Computed values

Q: What does r²SCAN give for Nb2AuC (Cmcm, #63)?
A: The shear modulus of elasticity is 82 GPa and the Young's modulus (Y) is 218 GPa.

Q: What does r²SCAN+rVV10 give for Pd5Bi2Te2 (P-6m2, #187)?
A: The density is 10.57 g/cm³, the energy above the convex hull of competing phases is 76 meV atom⁻¹, the cohesive energy (E_coh) is 3.84 eV per atom and the DOS at EF is 0.47 per eV per atom.

Task: estimate the r²SCAN result for Hf15MoC16 (P6_3/mmc, #194).
Answer: E_f -1.02 eV per atom

Task: estimate the r²SCAN result for the (191) surface of Co4Ni5Pt9 (Cmmm) (remark: on (191), O next to Co and Pt, H to Pt).
Answer: final-state energy for H2O dissociation onto adjacent sites (r2SCAN) -0.70 eV

Task: estimate the HSE06 result for RbPb2IBr4 (I4/mcm).
Answer: theoretical Eg^dir 3.27 eV and bandgap calculated with spin–orbit coupling (SOC) 2.71 eV
Experimentally, RbPb2IBr4 (alloy, tetragonal layered, RbPb2Br5 type, I4/mcm) has an optical gap of 2.94 eV (optical absorption spectroscopy).

Q: What does r²SCAN give for CsBa4Hf2Ta3O16 (P4/mmm)?
A: The E_f is -3.33 eV per atom.

Task: estimate the RPBE result for a (112)-oriented surface of TaNi2Cu (I4/mmm, #139).
Answer: Ead of H using RPBE -0.68 eV, RPBE Ead(OH) -1.25 eV and ΔE(*H) − ΔE(*OH) (GGA-RPBE) 0.57 eV

Task: estimate the r²SCAN result for Ti6TlB11 (Pmmn).
Answer: atomic volume 9.9 A^3/atom

Task: estimate the r²SCAN result for ordered W0.5Mo1.5N3 (P6_3/mcm, #193).
Answer: B0 272 GPa

Q: What does r²SCAN+U give for Sr7FeTa4V4O24 (P1, #1)?
A: The E_f is -3.11 eV per atom.

Task: estimate the r²SCAN result for ScRe3N6 (Cm, #8).
Answer: magnetization M 0.00 μB per atom

Task: estimate the derived from HSE06, and from the study of doping limits (r²SCAN, against HSE06's band edges) result for Zn5I2O12 (Pn-3, #201).
Answer: energy span from the hole-doping limit to the electron-doping limit 1.10 eV

Q: What does r²SCAN give for the dilute limit of O doping in AlHf3N2 (P6_3/mmc, #194)?
A: The ΔH_sol(O on N site) is -4.59 eV, the ΔH_sol(O on N site) at saturation is 0.89 eV and the misfit volume of substitutional oxygen on the nitrogen sublattice is -0.1 Å3.

Q: What does r²SCAN give for a (100)-oriented surface of In2SeS2 (I4_1md, #109)?
A: The E_surf is 0.48 J/m2.

Task: estimate the HSE06 result for Ge5O(AsO4)6 (R-3, #148).
Answer: theoretical Eg^dir 4.78 eV and bandgap calculated with spin–orbit coupling (SOC) 4.78 eV

Q: What does r²SCAN give for α-PbO2-type MgF2?
A: The magnetization M is 0.00 μB per atom.